Within PET-OMat-S (machine-learned potential), W2CoRh (space group P1) (P1 order with 50% unlike pairs) is found to have an atomic volume of 14 Å3/atom. Within HSE06, trigonal Co7Ir5 (space group P3m1, No. 156) (remark: not the ground state) is found to have a net spin moment of 1.4 μB per atom. Within PBEsol, rhombohedral TaNb3C3 (space group R3m, No. 160) is found to have a calculated energy band gap of 0.0 eV. Within DD-r2SCANH, orthorhombic C6H10N2O4 (space group Ibam, No. 72) (at 4 GPa) is found to have a calculated energy band gap of 3.3 eV. Within PET-MAD-S 1.6+D3(BJ) (machine-learned potential), monoclinic C5H5Cl3GaN (space group P2_1/c, No. 14) is found to have an atomic volume of 15 Å3/atom. In experiments on it, the volume is 14.96 Å³/atom (123 K, diffraction). In2Ga2AsSb3 (space group P4mm) was studied in AM05 (remark: doubtful: it includes the strain energy of another functional's geometry), where its formation energy per atom equals 0.1 eV/atom. PbMnWO6 (space group P312) was studied in BEEF-vdW, where its net spin moment equals 0.3 μB per atom. Within rev-vdW-DF2, SrClI (space group C2/m) is found to have a polycrystalline shear modulus in the Voigt-Reuss-Hill approximation of 8.28 GPa, a Hill-averaged Young's modulus of 22.02 GPa and a VRH Poisson's ratio of 0.330.